Formula & Symmetry & Theory & Cell volume per atom [Å³/atom] & lab value \\
\hline
TaCuO$_3$ & C2/m & r2SCAN+U+rVV10 & 12.3 & - \\
ruthenium oxide & I4/m & DFT (r2SCAN) & 13.2 & RuO2 (P42/mnm): volume = 10.46 Å³/atom (diffraction) \\
CaUO4 & Cmmm & DFT (r2SCAN) & 14.8 & - \\
Zn$_2$NBr & Pnma & hybrid DFT (HSE06) & 18.4 & - \\
BaO$_3$ & Aea2 & DFT (r2SCAN) & 16.8 & - \\
K2ZnSe2 & Ibam & r2SCAN+rVV10 & 28.7 & - \\
BeGa2SnAs4 & I-42m & DFT (r2SCAN) & 22.5 & - \\
Zr$_2$HfGeO$_8$ & I-42m & DFT (r2SCAN) & 10.9 & - \\